Computed values

L21 MnAu$_{2}$Al
functional: DFT-PBEsol
DOS within ~0.2 eV of E$_{F}$: 0.390 states/eV per atom
average v$_{F}$: 8.012 10⁵ m/s
degree of spin polarisation around E$_{F}$: -24.19 %
maximum atom-resolved spin moment: 3.605 μ_B

tetragonal Cs$_{2}$CuSbBr$_{6}$ (No. 123)
functional: revPBE
remark: doubtful
DOS within ~0.2 eV of E$_{F}$: 0.184 states/eV per atom

hexagonal hafnium nitride (No. 194), NiAs-type input structure
functional: r2SCAN+rVV10
DOS within ~0.2 eV of E$_{F}$: 0.331 states/eV per atom
average v$_{F}$: 5.370 10⁵ m/s

ZrSnSe$_{3}$Te, ultrathin sheet, isotropic in-plane strain of +3%
functional: r2SCAN+rVV10+SOC
DOS within ~0.2 eV of E$_{F}$: 0.194 states/eV per atom
strain energy E$_{s}$: 17.07 meV per atom
mean normal membrane stress (tension positive): 1.950 N/m

rhombohedral Ti$_{5}$C$_{2}$N$_{3}$ (No. 166), biaxial ε$_{∥}$ = -3%, (0001) plane
functional: DFT-PBEsol
DOS within ~0.2 eV of E$_{F}$: 0.312 states/eV per atom
strain energy E$_{s}$: 34.86 meV per atom
avg. in-plane stress (+ = tension): -20.23 GPa

cubic vanadium carbide (No. 225), constrained to the TiC lattice
functional: rSCAN
DOS within ~0.2 eV of E$_{F}$: 0.662 states/eV per atom
average v$_{F}$: 4.159 10⁵ m/s

1T-chromium diselenide, (0001) biaxial strain, ε$_{∥}$ = +3%, ε$_{⊥}$ = 0
functional: rev-vdW-DF2
DOS within ~0.2 eV of E$_{F}$: 0.619 states/eV per atom
average v$_{F}$: 3.646 10⁵ m/s
degree of spin polarisation around E$_{F}$: 66.09 %
maximum atom-resolved spin moment: 2.562 μ_B
strain energy E$_{s}$: 14.95 meV per atom
avg. in-plane stress (+ = tension): 3.809 GPa

NbN (Fm-3m), at 3 GPa
functional: WC
DOS within ~0.2 eV of E$_{F}$: 0.466 states/eV per atom

orthorhombic WMo$_{3}$N$_{2}$ (No. 44), biaxial ε$_{∥}$ = +0.8%, (100) plane
functional: DFT-PBE
DOS within ~0.2 eV of E$_{F}$: 0.547 states/eV per atom
strain energy E$_{s}$: 2.838 meV per atom
avg. in-plane stress (+ = tension): 4.662 GPa

hexagonal NbMoAs$_{2}$ (No. 187), +1.2% shear deformation between [1$\bar{1}$00] and [11$\bar{2}$0]
functional: DFT-PBE
DOS within ~0.2 eV of E$_{F}$: 0.704 states/eV per atom

monoclinic RhCu$_{2}$Al$_{6}$ (No. 12), under 15 GPa
functional: DFT-PBEsol
remark: doubtful
DOS within ~0.2 eV of E$_{F}$: 0.264 states/eV per atom

hexagonal Ti$_{4}$AlC$_{2}$Sn (No. 187)
functional: LAK
DOS within ~0.2 eV of E$_{F}$: 0.320 states/eV per atom

cubic MnRhCuSn (No. 216), under 15 GPa
functional: DFT-PBEsol
DOS within ~0.2 eV of E$_{F}$: 0.539 states/eV per atom
average v$_{F}$: 4.713 10⁵ m/s
degree of spin polarisation around E$_{F}$: -20.86 %
maximum atom-resolved spin moment: 3.332 μ_B

cubic perovskite SrTaO$_{3}$ (No. 221)
functional: DFT-PBE
DOS within ~0.2 eV of E$_{F}$: 0.238 states/eV per atom
Hill shear modulus: 80.61 GPa
VRH-averaged elastic modulus E: 211.1 GPa
C$_{11}$: 377.0 GPa
C$_{12}$: 88.03 GPa
C$_{44}$: 53.38 GPa

Ba2ZrNbO6 (P4/mmm), -2.4% biaxial strain in the (100) plane, other dimensions held
functional: DFT-PBEsol
DOS within ~0.2 eV of E$_{F}$: 0.195 states/eV per atom
strain energy E$_{s}$: 24.27 meV per atom
avg. in-plane stress (+ = tension): -11.88 GPa

hcp zinc (No. 194)
functional: DFT-r2SCAN
DOS within ~0.2 eV of E$_{F}$: 0.190 states/eV per atom
average v$_{F}$: 14.31 10⁵ m/s

trigonal HfZrNbN$_{3}$ (No. 156), biaxial ε$_{∥}$ = +2.4%, (0001) plane
functional: DFT-PBEsol
DOS within ~0.2 eV of E$_{F}$: 0.348 states/eV per atom
strain energy E$_{s}$: 17.89 meV per atom
avg. in-plane stress (+ = tension): 10.44 GPa

rhombohedral MnCo$_{3}$ (No. 166), biaxial ε$_{∥}$ = -1.5%, (0001) plane
functional: DFT-PBEsol
DOS within ~0.2 eV of E$_{F}$: 1.303 states/eV per atom
average v$_{F}$: 2.609 10⁵ m/s
degree of spin polarisation around E$_{F}$: -35.85 %
maximum atom-resolved spin moment: 2.576 μ_B
strain energy E$_{s}$: 7.845 meV per atom
avg. in-plane stress (+ = tension): -7.248 GPa
observed: unstrained Co0.75Mn0.25 (alloy, Fm-3m): ordered moment 0.6 μB (for Co, average moment)

trigonal Mg$_{2}$CuO$_{3}$ (No. 164)
functional: DFT-PBEsol
DOS within ~0.2 eV of E$_{F}$: 0.670 states/eV per atom
degree of spin polarisation around E$_{F}$: -99.99 %
maximum atom-resolved spin moment: 0.607 μ_B

Eu2STe (P4/mmm)
functional: DFT-r2SCAN
remark: doubtful
DOS within ~0.2 eV of E$_{F}$: 0.361 states/eV per atom
degree of spin polarisation around E$_{F}$: 93.45 %

B2 CuTi (Pm-3m)
functional: DFT-PBEsol
DOS within ~0.2 eV of E$_{F}$: 1.856 states/eV per atom
average v$_{F}$: 2.032 10⁵ m/s

NbWO4 (Cmmm), +1.5% uniaxial strain along [100]
functional: DFT-PBEsol
DOS within ~0.2 eV of E$_{F}$: 0.477 states/eV per atom
strain energy E$_{s}$: 4.666 meV per atom
applied uniaxial stress (σ > 0 for tension): 8.953 GPa

AlInZr2N4 (Cmmm)
functional: DFT-r2SCAN
DOS within ~0.2 eV of E$_{F}$: 0.247 states/eV per atom

monoclinic FeNiB$_{2}$ (No. 11), ε_[100] = +1.5%, uniaxial
functional: DFT-PBEsol
DOS within ~0.2 eV of E$_{F}$: 0.379 states/eV per atom
strain energy E$_{s}$: 1.687 meV per atom
applied uniaxial stress (σ > 0 for tension): 4.936 GPa

La2CdSn (Amm2)
functional: DFT-PBE
DOS within ~0.2 eV of E$_{F}$: 1.339 states/eV per atom
average v$_{F}$: 1.799 10⁵ m/s

hexagonal VSSe (No. 186), constrained to the MoSSe lattice
functional: DFT-PBEsol
DOS within ~0.2 eV of E$_{F}$: 0.439 states/eV per atom
degree of spin polarisation around E$_{F}$: -25.88 %
maximum atom-resolved spin moment: 0.928 μ_B

tetragonal ZrVN$_{2}$ (No. 123), constrained to the ZrNbN$_{2}$ lattice
functional: DFT (LDA)
DOS within ~0.2 eV of E$_{F}$: 0.835 states/eV per atom

tetragonal Au$_{2}$CdSnTe$_{4}$ (No. 121), under 1 GPa
functional: DFT-PBEsol
DOS within ~0.2 eV of E$_{F}$: 0.122 states/eV per atom

tetragonal YPd$_{2}$Si$_{2}$ (No. 139), constrained to the YNi$_{2}$Si$_{2}$ lattice
functional: DFT-PBEsol
DOS within ~0.2 eV of E$_{F}$: 0.433 states/eV per atom

trigonal Sn$_{6}$O (No. 162), under 4 GPa
functional: DFT-PBEsol
DOS within ~0.2 eV of E$_{F}$: 0.543 states/eV per atom

orthorhombic Nb$_{4}$CP$_{3}$ (No. 47), under 20 GPa
functional: PW91
DOS within ~0.2 eV of E$_{F}$: 0.513 states/eV per atom

cubic sulfur (No. 221)
functional: DFT (LDA)
DOS within ~0.2 eV of E$_{F}$: 0.439 states/eV per atom
average v$_{F}$: 15.16 10⁵ m/s